Computed values

CrCo2PdN (P4/mmm), +0.8% uniaxial strain along [001]
functional: DFT (r2SCAN)
electronic density of states near the Fermi level (within about 0.2 eV): 0.744 states/eV per atom
spin polarization near the Fermi level: -11.92 %
max. atomic spin moment m_s: 2.849 μB

C₆F₄I₂ (P2₁/c, no. 14), -2% biaxial strain in the (001) plane
functional: rVV10
calculated lowest direct band-gap energy E_dir: 2.613 eV

RhRbS₂ (R3m, no. 160)
functional: DFT-PBEsol
bulk modulus B_0: 71 GPa

LaLuAl2O6 (Imm2)
functional: MACE-MPA-0 (machine-learned potential)
remark: without LO-TO splitting
highest phonon wavenumber at q = 0 (without LO–TO splitting): 730 1/cm

Ru2NiSn (P4/mmm)
functional: DFT (LDA)
formation enthalpy: 0.1 eV per atom

PdRuHf₂P₂ (Fdd2, no. 43)
functional: hybrid DFT (HSE06)
calculated E_gap: 1.4 eV

SnCoPt (C2/m, no. 12), on the lattice of PtCoGa
functional: TM
electronic density of states near the Fermi level (within about 0.2 eV): 0.573 states/eV per atom
spin polarization near the Fermi level: -11.48 %
max. atomic spin moment m_s: 1.235 μB

paramontroseite vanadium dioxide
functional: DFT (r2SCAN)
a-axis lattice constant: 9.285 Å
unit-cell edge length b: 2.835 Å
cell length c: 4.808 Å
mass per unit volume: 4.353 g/cm³
nearest-neighbor distance averaged over all atoms: 1.845 Å
distance from oxygen to the closest atom in its first coordination shell: 1.835 Å
experiment: a = 9.39, b = 2.93, c = 4.89 Å (diffraction, on the paper's own axes), density 4 g/cm³ (paramontroseite, orthorhombic)

Ti₂ZrBaO₇ (C2, no. 5)
functional: MACE-MPA-0+D3(BJ) (machine-learned potential)
formation enthalpy: -3.3 eV per atom

MgCd2SSe2 (Cm)
functional: DFT-PBEsol
remark: without LO-TO splitting
highest phonon wavenumber at q = 0 (without LO–TO splitting): 331 1/cm

sodium chloride (R3m, no. 160)
functional: MACE-MPA-0 (machine-learned potential)
average volume per atom: 31 Å^3/atom
experiment: NaCl (Fm-3m): volume 22.42 Å³/atom (295 K, diffraction)

HgCd₂MgTe₄ (P3m1, no. 156), P3m1 order with 20% unlike pairs
functional: SevenNet-0 (machine-learned potential)
average volume per atom: 36 Å^3/atom

TiMg₂SiN₄ (Pmc2₁, no. 26)
functional: TM
formation enthalpy: -1.2 eV per atom

Ti₂Si (I4/mcm, no. 140), on the lattice of V2Si
functional: DFT (r2SCAN)
nearest-neighbor distance averaged over all atoms: 2.417 Å
average distance from the Ti site to its 5 nearest neighbors: 2.475 Å

FeTeSe (P2/m, no. 10)
functional: RPA@r2SCAN
formation enthalpy: -0.3 eV per atom

Hg₄STe₃ (P4̄3m, no. 215), -0.75% biaxial strain in the (001) plane
functional: SevenNet-l3i5+D3(BJ) (machine-learned potential)
strain energy E_s: 0.271 meV per atom
average in-plane normal stress (+ tensile, − compressive): -0.176 GPa

silica (Cc, no. 9), +0.75% biaxial strain in the (001) plane
functional: Tersoff (force field)
strain energy E_s: 0.783 meV per atom
average in-plane normal stress (+ tensile, − compressive): 1.085 GPa

Cu₂EuBaSe₂F₂ (P4mm, no. 99), -1% biaxial strain in the (001) plane
functional: DFT-PBEsol
max. atomic spin moment m_s: 6.621 μB
strain energy E_s: 1.223 meV per atom
average in-plane normal stress (+ tensile, − compressive): -0.956 GPa

Al₂NiCuRh₂ (Fmm2, no. 42)
functional: DFT (r2SCAN)
a-axis lattice constant: 5.486 Å
unit-cell edge length b: 8.601 Å
cell length c: 7.786 Å
mass per unit volume: 6.907 g/cm³
nearest-neighbor distance averaged over all atoms: 2.454 Å

Hf3Ru4Al (R-3m)
functional: DFT-PBEsol
formation enthalpy: -0.8 eV per atom

UNi2P2O10 (P-1)
functional: DFT (r2SCAN)
transverse elastic wave velocity in the polycrystal: 2.890 km s⁻¹
θ_D^el: 416.6 K

NaIn2I3 (Immm)
functional: HISS+SOC
calculated E_gap: 2.3 eV

Cr2Fe (P-3m1)
functional: DFT (r2SCAN)
net spin moment: 0.9 μB per atom

GaFe₃C₂ (P6₃/mmc, no. 194)
functional: HISS
remark: doubtful
average volume per atom: 10 Å^3/atom

PtSrTeO₆ (P312, no. 149)
functional: N12
lowest zone-center optical phonon frequency (negative if imaginary): 125.3 1/cm
average high-frequency dielectric constant: 4.271
static refractive index n(0) averaged over directions: 2.067
double refraction (n_e − n_o): -0.446

hafnium germanate (I4̄m2, no. 119), on the lattice of TiGeO4
functional: DFT-PBEsol
Voigt–Reuss–Hill shear modulus: 36.10 GPa
Young's modulus (Voigt–Reuss–Hill average): 103.9 GPa
single-crystal elastic constant C11: 484.4 GPa
single-crystal elastic constant C12: 194.7 GPa
single-crystal elastic constant C13: 230.5 GPa

Cu₂YMg (P6₃/mmc, no. 194), at 5 GPa
functional: DFT (r2SCAN)
average volume per atom: 17 Å^3/atom

Sn₄AlCu₃Ca₂ (P4̄m2, no. 115)
functional: PET-OMat-S (machine-learned potential)
formation enthalpy: -0.3 eV per atom

Ni₂Pt₂Co₃Pd₃ (P4mm, no. 99)
functional: DFT-PBEsol
average volume per atom: 13 Å^3/atom

SnTi₂HfS₈ (P3m1, no. 156)
functional: rVV10
m_h* (harmonic average over directions): 0.886 m_e

anticotunnite lithium oxide, -1.5% biaxial strain in the (100) plane
functional: SevenNet-l3i5+D3(BJ) (machine-learned potential)
strain energy E_s: 2.036 meV per atom
average in-plane normal stress (+ tensile, − compressive): -3.147 GPa

Y₅LaAs₆ (C2/m, no. 12), +1% biaxial strain in the (010) plane
functional: DFT (r2SCAN)
average volume per atom: 26 Å^3/atom